Computed values

VMn2GaO6 (R3), -1.6% biaxial strain in the (0001) plane by MACE-MPA-0 (machine-learned potential) => volume 10.6 Å³ per atom
indium gallium aluminum antimonide In3GaAl2Sb6 (C222) by r²SCAN => volume 32.1 Å³ per atom
MnFe2B4 (Immm) by GGA-PBEsol => net magnetic moment 0.54 μB per atom
barium yttrium manganese oxide BaYMn2O6 (P4/mmm) by MACE-MPA-0 (machine-learned potential) => shear modulus (Hill average) 88.97 GPa, Young's modulus (Hill average) 224.6 GPa, elastic constant C11 269.9 GPa, elastic constant C12 119.9 GPa, elastic constant C13 95.48 GPa, elastic constant C33 257.1 GPa
Fe-Pt-Ni compound Fe2Pt3Ni7 (C2/m) by SevenNet-l3i5 (machine-learned potential) => bulk modulus 192 GPa
Nb-Ru-Al compound NbRu4Al3 (Cmmm) by GGA-PBEsol (remark: doubtful) => density of states within about 0.4 eV of the Fermi level 0.547 states/eV per atom
ordered Si0.125Ge0.875 (P-4m2), +1.5% uniaxial strain parallel to [001] by rSCAN => volume 22.7 Å³ per atom
cesium mercury selenide Cs2HgSe2 (C2/m), biaxial ε∥ = +2.4%, (001) plane by HSE => theoretical smallest direct gap 2.500 eV [expt.: Cs2HgSe2 (Pbam): optical gap = 3.0 eV (at an unstated temperature, by diffuse reflectance, on a powder)]
Zr-Mn-Cu compound Zr2MnCu (Immm), biaxial ε∥ = -3%, (001) plane by r²SCAN => theoretical band gap 0.00 eV
VPO5 (C2/c) by LDA+U => energy relative to the P4/nmm structure 14.52 meV/atom
MgAlGaHfO6 (R3) by MACE-MPA-0 (machine-learned potential) => volume 10.4 Å³ per atom
V4C2AsSe (P-6m2) by r²SCAN => formation energy -0.66 eV per atom
AgC6F5 (Cmcm), under +1.12% shear between [001] and [100] by G0W0+BSE (remark: doubtful: the k-points may have missed a band edge, or a crossing of bands) => binding energy of the lowest direct exciton 1.359 eV
Pd-In compound Pd7In (I4/mmm), 5 GPa by LDA (VWN) => density of states within about 0.2 eV of the Fermi level 1.272 states/eV per atom
Y3Co2Zn (P4/mmm) by WC => net magnetic moment 0.11 μB per atom
BaSeP2O8 (C2/m), -3% biaxial strain in the (001) plane by DD-r²SCANH => theoretical band gap 5.20 eV